Computed values

optPBE-vdW run on MnAlSi (I4mm) finished: atomic volume = 12.3 Å^3/atom
PET-OMat-S+D3(BJ) (machine-learned potential) run on LiFeAl2O6 (C2/m) (remark: not the ground state) finished: atomic volume = 10.0 Å^3/atom
vdW-DF run on ordered Sn0.5Ge0.5Te (Cmcm) finished: atomic volume = 35.6 Å^3/atom
MACE-MPA-0 (machine-learned potential) run on BaCaO2 (Pnma) finished: atomic volume = 18.3 Å^3/atom
PET-OMAD-S (machine-learned potential) run on Au5Cu6Zn (Immm) finished: atomic volume = 13.9 Å^3/atom
r2SCAN run on AuGa (P63/mmc) finished: atomic volume = 18.7 Å^3/atom; vs measured: AuGa (Pnma): volume = 17.14 Å³/atom (diffraction)
SOGGA run on LaY3AgAu (I4/mmm) finished: atomic volume = 25.8 Å^3/atom
vdW-DF-C09 run on CdZn2STe2 (Cm) finished: atomic volume = 27.5 Å^3/atom
PBEsol run on AgSbSeS2 (Cm) finished: atomic volume = 24.7 Å^3/atom
PBEsol run on In3Al2GaAs3Sb3 (P31m) finished: atomic volume = 28.6 Å^3/atom
SevenNet-l3i5 (machine-learned potential) run on TaVSi (P-62m) finished: atomic volume = 14.6 Å^3/atom
PBEsol run on Zr4FeCo3 (I4/mmm) (remark: doubtful: it relaxed to a cell whose proportions differ from the given one's by over 8%) finished: atomic volume = 15.5 Å^3/atom
r2SCAN-L run on body-centered cubic Ag finished: atomic volume = 17.9 Å^3/atom; vs measured: Ag (Fm-3m): volume = 17.05 Å³/atom (293 K, diffraction)
PET-OMat-S (machine-learned potential) run on Nb5CrRuPd (Pmm2) finished: atomic volume = 16.6 Å^3/atom
r2SCAN+D3(BJ) run on ordered AgBr0.5Cl1.5 (Pm) finished: atomic volume = 24.7 Å^3/atom
r2SCAN+D3(BJ) run on perovskite BiInO3 (Pna21) finished: atomic volume = 14.0 Å^3/atom; vs measured: volume = 13.99 Å³/atom (diffraction)
SevenNet-l3i5 (machine-learned potential) run on YSc3AlN5 (Imm2) finished: atomic volume = 11.7 Å^3/atom
MS0 run on Cs3BAs2 (C2/c) finished: atomic volume = 40.7 Å^3/atom
PBEsol run on InGa4Al (C2/m) finished: atomic volume = 19.4 Å^3/atom
PET-OMAD-S (machine-learned potential) run on CsCuTiSe3 (P21/m) finished: atomic volume = 24.8 Å^3/atom
PET-OMat-S (machine-learned potential) run on IrNi5Zn4 (P4/mmm) finished: atomic volume = 12.2 Å^3/atom
MS1 run on NbNi2 (I4/mmm) finished: atomic volume = 12.9 Å^3/atom
BEEF-vdW run on MgNiPd3Ag4 (Imm2) finished: atomic volume = 16.6 Å^3/atom
PBEsol run on Sn4S7O (R3) finished: atomic volume = 19.5 Å^3/atom
rVV10 run on ordered In0.25Al0.625Ga0.125Te0.25Se0.25S0.5 (Cm) finished: atomic volume = 26.5 Å^3/atom
r2SCAN+D3(BJ)-ATM run on MgAg5Ga6 (C2/m) finished: atomic volume = 17.0 Å^3/atom
PBEsol run on Ti3Ru (Fm-3m) finished: atomic volume = 15.0 Å^3/atom
SevenNet-l3i5+D3(BJ) (machine-learned potential) run on Cu2CdSiTe3S (Pc) finished: atomic volume = 25.0 Å^3/atom
PET-OMAD-S (machine-learned potential) run on TaRuGe (P-6m2) finished: atomic volume = 15.0 Å^3/atom
PBEsol run on ordered Ba0.5Sr0.5AgZn (P-3m1) finished: atomic volume = 26.1 Å^3/atom
HSE06 run on Ag2AuNTe4 (P-421m) finished: atomic volume = 26.8 Å^3/atom
r2SCAN+rVV10 run on ScRh2Sn (P4/mmm) finished: atomic volume = 16.3 Å^3/atom